Simulation summary

| compound | space group | case | method | average volume per atom [Å3/atom] | experiment |
|---|---|---|---|---|---|
| Pd5PbSb | P4/mmm | - | MS2 | 17.4 | - |
| Cd4Hg3S6Se | R3m | - | GGA-PBEsol | 25.6 | - |
| Ba2PdO2F2 | I4/mmm | - | GGA-PBEsol | 17.0 | volume = 17.19 Å³/atom (diffraction) |
| hexagonal ZrO | P-62m | +1% biaxial strain in the (0001) plane | GGA-PBEsol | 12.7 | unstrained ZrO (Fm-3m): volume = 12.33 Å³/atom (diffraction) |